Calculated properties

- yttrium copper antimonide (YCu₃Sb₃) [No. 129]: r2SCAN+rVV10 volume per atom 19.8 Å^3/atom
- copper zinc oxide (CuZn₉O₁₀) [No. 1]: r2SCAN+U+rVV10 volume per atom 11.7 Å^3/atom
- barium scandium fluoride (BaScF) [No. 99]: r2SCAN volume per atom 30.3 Å^3/atom
- 4H-MnBaO₃: r2SCAN+U volume per atom 12.7 Å^3/atom; vs experimental value: MnBaO3 (R-3m): volume = 12.93 Å³/atom (diffraction)
- MnNiRhAl2 [I4mm]: r2SCAN volume per atom 13.0 Å^3/atom
- magnesium titanium telluride (MgTi₂Te₄) [No. 227]: r2SCAN+rVV10 volume per atom 29.1 Å^3/atom
- ReFe₄ intermetallic [No. 139]: r2SCAN volume per atom 12.2 Å^3/atom
- ScCa₂AsS₂ [No. 139]: r2SCAN+rVV10 volume per atom 21.9 Å^3/atom
- CuSn2O3 [Pm]: r2SCAN+rVV10 volume per atom 13.4 Å^3/atom
- molybdenum carbide (Mo₄C₃) [No. 31], nonmagnetic calculation: r2SCAN volume per atom 11.3 Å^3/atom
- calcium molybdenum oxide (CaMoO₃) [No. 11]: r2SCAN+rVV10 volume per atom 11.2 Å^3/atom; vs experimental value: CaMoO3 (Pnma): volume = 11.84 Å³/atom (diffraction)
- strontium scandium oxide (SrSc₂O₂) [No. 129]: r2SCAN volume per atom 20.3 Å^3/atom